Simulation summary

| compound | space group | case | method | remark | result | measured |
|---|---|---|---|---|---|---|
| Zn₅S₂Se₂Te | I4̄m2 | - | SevenNet-l3i5+D3(BJ) (machine-learned potential) | - | elastic constant C44 31.68 GPa; polycrystalline Poisson's ratio ν (Hill average) 0.352; speed of sound (longitudinal, polycrystalline) 4.407 km s⁻¹; transverse wave speed cT in a polycrystalline solid 2.107 km s⁻¹; θD^el 250.1 K | - |
| NiCu | P6̄m2 | (112̄0) slab, 6.2 Å film | GGA-PBEsol | - | magnetization M 0.21 Bohr magnetons per atom | - |
| PbO | Pmn2₁ | two-dimensional (2D) nanosheet, 4 layers | HSE06@PBE | - | E_vac − E_VBM 5.45 eV | - |
| GaAl₄P₅ | I4̄m2 | - | GGA-PBE | - | incompressibility 82 GPa | - |
| MnCr2S4 | Fd-3m | - | GGA-PBEsol | - | calculated highest occupied to lowest unoccupied eigenvalue gap 0.000 eV | - |
| Si₂CGe | P4̄m2 | - | GGA-PBEsol | - | DOS near EF (about ±0.4 eV) 0.205 states/eV per atom | - |
| MgZnO₂ | R3̄m | (112̄0) slab, 8.9 Å film | HSE06@PBE | - | calculated smallest direct gap 2.953 eV | MgZnO2 (alloy, P63mc): band gap = 4.5 eV (film) |
| CoCuAl | F4̄3m | - | GGA-PBEsol | - | DOS near EF (about ±0.2 eV) 0.832 states/eV per atom; Fermi-surface average of vF 3.059 10⁵ m/s; maximum local spin moment 0.000 Bohr magnetons | - |
| Sr2TiNbO6 | P4/mmm | neutral O vacancy (next to 2 Ti), 30-atom cell | GGA-PBE | - | DOS near EF (about ±0.4 eV) 0.314 states/eV per atom | - |
| BiNbTe4 | Pmn21 | (100) surface, 3.8 Å film | GGA-PBE | - | electron affinity χ 3.83 eV | - |
| 4H-Ag | P6₃/mmc | neutral lattice vacancy (V_Ag) (site 1 of 2), 36-atom cell | WC | doubtful | DOS near EF (about ±0.4 eV) 0.284 states/eV per atom | - |
| AlB2-type HfB₂ | P6/mmm | vanadium incorporated on the Hf sublattice, 1 in 8 | LAK | doubtful: it includes the strain energy of another functional's geometry | ΔE_sub 1.47 eV | - |
| pyrite-type PdSb₂ | - | Ge incorporated on the Sb sublattice (Ge_Sb), 6.25% Ge | GGA-PBE | - | DOS near EF (about ±0.4 eV) 0.361 states/eV per atom | - |
| In₂GaAl₂P₅ | Cm | neutral vacancy on the Al sublattice (V_Al) (site 2 of 2), 30-atom cell, from the pure elements | MACE-MPA-0 (machine-learned potential) | - | ΔEf 3.70 eV | - |
| C15 HfZn2 | Fd-3m | Ti substituting for Hf, 1 in 8 | vdW-DF-cx | doubtful | DOS near EF (about ±0.4 eV) 0.907 states/eV per atom | - |
| GeIn₂Te₄ | R3m | two-dimensional (2D) nanosheet, 1 layer | rev-vdW-DF2 | - | E_f -0.16 eV atom⁻¹ | - |
| Hf₃ZrSe₈ | P2/m | two-dimensional (2D) nanosheet, 2 layers | r²SCAN+rVV10 | - | electron affinity χ 5.14 eV | - |
| alpha-YC₂ | - | neutral vacancy on the C sublattice (V_C), 24-atom cell | DFT-LDA | - | DOS near EF (about ±0.4 eV) 0.243 states/eV per atom | - |
| Hf₂CSn MAX phase | - | Zr incorporated on the Hf sublattice (Zr_Hf), 25% Zr | r²SCAN | - | cell parameter a 3.344 Å; c-axis lattice parameter 14.43 Å; average distance from the impurity site to the 3 nearest atoms 2.322 Å; change in cell volume per atom 1.171 % | - |
| Eu₄ClF₇ | P4̄3m | - | GGA-PBEsol | - | E_f -3.55 eV atom⁻¹ | - |
| wurtzite HgSe | P6₃mc | (112̄0) slab, 8.7 Å film | GGA-PBEsol | - | E_vac − E_VBM 5.46 eV | HgSe (F-43m): ionisation energy = 5.8 eV (photoelectric threshold) |
| PbGeSSe | Pmn2₁ | (100) slab, 4.1 Å film | GGA-PBEsol | - | mean nearest-neighbour (NN) spacing 2.640 Å; z_max − z_min of the slab's atomic positions 2.241 Å; minimum distance between any two atoms 2.600 Å | - |
| TaW | Cmme | (010) surface, 4.6 Å film | EAM (force field) | - | surface energy σ 2.23 J/m^2 | - |
| Pt₃Se₂Te₄ | Cm | (010) slab, 6.0 Å film | r²SCAN+SOC | - | DOS near EF (about ±0.2 eV) 0.516 states/eV per atom | - |